DFT results

GeSb2Te4 (space group I-4m2) / SevenNet-0 (machine-learned potential) / mean atomic volume: 32.5 Å3/atom
Pb2BiAsO6 (space group P4/mmm) / GGA-PBE / mean atomic volume: 15.3 Å3/atom
GaAl3N4 (space group Pmm2) / r2SCAN meta-GGA / mean atomic volume: 10.1 Å3/atom
Al4PAs2Sb (space group P3m1) / GGA-PBEsol / mean atomic volume: 23.7 Å3/atom
Hg2SeS (space group P-4m2), (100)-plane biaxial strain: -1.2% / DFT-LDA / mean atomic volume: 26.2 Å3/atom
SrCaHf2O6 (space group P4/mmm) / r2SCAN meta-GGA / mean atomic volume: 13.8 Å3/atom
Hf3TiO8 (space group I-42m) / rVV10+U / mean atomic volume: 11.3 Å3/atom
Cu4In (space group P-6m2) / GGA-PBE / mean atomic volume: 14.4 Å3/atom
B31 NiSi, (001)-plane biaxial strain: -0.5% / GFN1-xTB (tight binding) (remark: doubtful: it relaxed to a cell whose proportions differ from the given one's by over 8%) / mean atomic volume: 13.9 Å3/atom; vs lab value: unstrained NiSi (Pnma): volume 12.15 Å³/atom (diffraction)
FeNiP2Br2 (space group Pm), (001)-plane biaxial strain: -3.6% / GGA-PBEsol / mean atomic volume: 15.9 Å3/atom
La2RuFeSi2 (space group P-4m2) / GGA-PBEsol / mean atomic volume: 20.0 Å3/atom
In2AlPAs2 (space group Cm), uniaxial strain ε = +1.6% along [010] / DFT-LDA / mean atomic volume: 24.7 Å3/atom
4H-Si (space group P63/mmc) / DFT-LDA / mean atomic volume: 19.5 Å3/atom; vs lab value: Si (Fd-3m): volume 20.02 Å³/atom (300 K, diffraction)
BaPbTi2O6 (space group Amm2) / WC / mean atomic volume: 12.6 Å3/atom
CuAl2 (space group I4/mmm) / GGA-PBEsol / mean atomic volume: 14.3 Å3/atom; vs lab value: CuAl2 (I4/mcm): volume 14.96 Å³/atom (diffraction)
Sb2GaAs3 (space group P3m1) / DFT-LDA / mean atomic volume: 28.2 Å3/atom
SiGe2N4 (space group I-42d), (001)-plane biaxial strain: -0.5% / GGA-PBEsol / mean atomic volume: 10.7 Å3/atom
high quartz (SiO2), (0001)-plane biaxial strain: -3% / Tersoff (force field) / mean atomic volume: 13.9 Å3/atom; vs lab value: unstrained SiO2 (P6222): volume 13.23 Å³/atom (diffraction)
Si4Ge2CSn (space group P3m1), P3m1 configuration, 23% heteroatomic pairs / GGA-PBEsol / mean atomic volume: 19.6 Å3/atom
TiGe2O6 (space group C2) / GGA-PBEsol / mean atomic volume: 15.2 Å3/atom
MoNi2Sn (space group Fm-3m), +0.5% biaxial strain in the (001) plane / MACE-MPA-0 (machine-learned potential) / mean atomic volume: 14.2 Å3/atom
LiIrIn2 (space group Fm-3m) / r2SCAN meta-GGA / mean atomic volume: 17.1 Å3/atom; vs lab value: volume 16.88 Å³/atom (diffraction)
CuHg3S4 (space group Pmm2), (010)-plane biaxial strain: +1% / PET-OMAD-S (machine-learned potential) / mean atomic volume: 22.9 Å3/atom
TiO2 (anatase), uniaxial strain ε = +1% along [110] / Buckingham (force field) / mean atomic volume: 11.4 Å3/atom; vs lab value: unstrained TiO2 (I41/amd): volume 11.37 Å³/atom (298 K, diffraction)
TiVO4 (space group I41md) / GGA-PBEsol / mean atomic volume: 10.0 Å3/atom
antifluorite Mg2Ge (space group Fm-3m) / PET-OMAD-S (machine-learned potential) / mean atomic volume: 21.4 Å3/atom
Ca2Ge (space group P63/mmc) / GGA-PBEsol / mean atomic volume: 25.6 Å3/atom; vs lab value: Ca2Ge (P63mc): volume 31.39 Å³/atom (diffraction)
cubic perovskite KSnI3 / PET-OMAD-S (machine-learned potential) / mean atomic volume: 45.3 Å3/atom
Ti3V3C4Si2 (space group P3m1) / SevenNet-l3i5 (machine-learned potential) / mean atomic volume: 11.3 Å3/atom
TiTaNbC3 (space group I4mm) / SevenNet-l3i5 (machine-learned potential) / mean atomic volume: 11.0 Å3/atom
h-BN (space group P63/mmc), uniaxial strain ε = +2% along [0001] / rev-vdW-DF2 / mean atomic volume: 9.1 Å3/atom; vs lab value: unstrained BN (P63/mmc): volume 9.04 Å³/atom (diffraction)
Ni3Cu (space group P-6m2) / PET-OMat-S (machine-learned potential) / mean atomic volume: 11.0 Å3/atom